Calculated properties

With RPBE, we obtain for cubic Sr2SnTiO6 (space group Fm-3m) (remark: doubtful) a hole mass (harmonic mean over directions) of 1.184 m_e.
With GLLB-SC, we obtain for rhombohedral tungsten disulfide a hole mass (harmonic mean over directions) of 0.687 m_e. When WS2 (single layer, P63/mmc) is measured, the hole mass is 0.4 m_e (monolayer, film, 110 K, ARPES).
Calculations on Ge2Sb4SeTe7 (space group Cm) with r2SCAN meta-GGA (remark: doubtful: the gap is so narrow that the bands may be inverted) yield a hole mass (harmonic mean over directions) of 0.119 m_e.
With WC, we obtain for an atomically thin sheet of monoclinic ScBi2SbTe6 (space group Cm) (1 layer) a hole mass (harmonic mean over directions) of 0.800 m_e.
With rVV10, we obtain for an atomically thin sheet of monoclinic Th2SeS5 (space group Pm) (1 layer) a hole mass (harmonic mean over directions) of 0.733 m_e.
Calculations on trigonal zinc silicon nitride (ZnSiN2) (space group P3m1) with DFT (PBEsol) yield a hole mass (harmonic mean over directions) of 0.619 m_e, a shear modulus (Hill average) of 94.31 GPa, a Young's modulus (Hill average) of 241.6 GPa, an elastic constant C11 of 319.3 GPa and an elastic constant C12 of 125.3 GPa.
Calculations on monoclinic Hf2ZrS6 (space group C2/m) with DFT (PBE) yield a hole mass (harmonic mean over directions) of 0.661 m_e.
Calculations on triclinic Si3GeS4Se4 (space group P1) with DFT-LDA (remark: doubtful) yield a hole mass (harmonic mean over directions) of 0.509 m_e.
Calculations on an atomically thin sheet of monoclinic HfPtS2Se2 (space group Pm) (1 layer) with r2SCAN meta-GGA yield a hole mass (harmonic mean over directions) of 0.350 m_e.
Calculations on an atomically thin sheet of triclinic Sn3Se2S4 (space group P-1) (2 layers) with PBE+D3(BJ) (remark: doubtful) yield a hole mass (harmonic mean over directions) of 0.458 m_e.
Calculations on spinel MgIn2O4 (space group Fd-3m) with r2SCAN meta-GGA (remark: doubtful) yield a hole mass (harmonic mean over directions) of 1.453 m_e.
Calculations on rhombohedral CdZn2O3 (space group R3) with DFT (PBEsol) (remark: doubtful: the gap is so narrow that the bands may be inverted) yield a hole mass (harmonic mean over directions) of 0.206 m_e.